DFT results

crystal	symmetry	case	theory	remark	result	observed
1T-SSeSn	-	-	rev-vdW-DF2	-	modulus of rigidity (Hill average) 19.25 GPa; polycrystalline Young's modulus (Hill) 48.44 GPa; C11 103.4 GPa; C12 29.39 GPa; C13 16.98 GPa	-
Al₂Cu₃O₆Y	C2/m, no. 12	-	DFT-LDA	doubtful	reciprocal of the direction-averaged inverse hole effective mass 2.743 m₀	-
MoN₂Ti	P6₃/mmc, no. 194	biaxial ε_∥ = +1%, (0001) plane	r²SCAN	-	density of states N(E) averaged over approximately E_F ± 0.2 eV 0.597 states/eV per atom	-
TaOS	Pmn21	-	GGA-PBE	-	mean atomic volume 15.7 A^3/atom	-
N₂NbTa	Imm2, no. 44	-	rVV10	-	reciprocal of the direction-averaged inverse hole effective mass 0.186 m₀	-
Mg3NH3	Pm-3m	-	GGA-PBEsol	-	bulk modulus 86 GPa	-
Cl₆GeSnTl₂	P4/mmm, no. 123	-	PET-MAD-S 1.6 (machine-learned potential)	-	formation energy from the elements -1.05 eV/atom	-
MgW	Cmmm	-1.5% biaxial strain in the (001) plane	GGA-PBEsol	-	mean atomic volume 16.2 A^3/atom	unstrained MgW (P2/c): volume = 32.58 Å³/atom (diffraction)
NbWSSe3	P3m1	-0.5% biaxial strain in the (0001) plane	r2SCAN+rVV10	-	density of states N(E) averaged over approximately E_F ± 0.2 eV 0.427 states/eV per atom	-
silver nitrite	Imm2, no. 44	[100] axis strained by +2.4%, remaining dimensions unchanged	r2SCAN+D3(BJ)	-	reciprocal of the direction-averaged inverse hole effective mass 1.676 m₀; E_strained − E_unstrained 0.700 meV/atom; σ (uniaxial, tension positive) 0.682 GPa	-
CsCl-type cesium hydride	-	-	GGA-PBE	without LO-TO splitting	highest Γ-point phonon frequency 288 cm^-1	-
Bi₂Ge₂Te₅	Cm, no. 8	-	HSE	-	calculated minimum vertical band gap 0.542 eV	-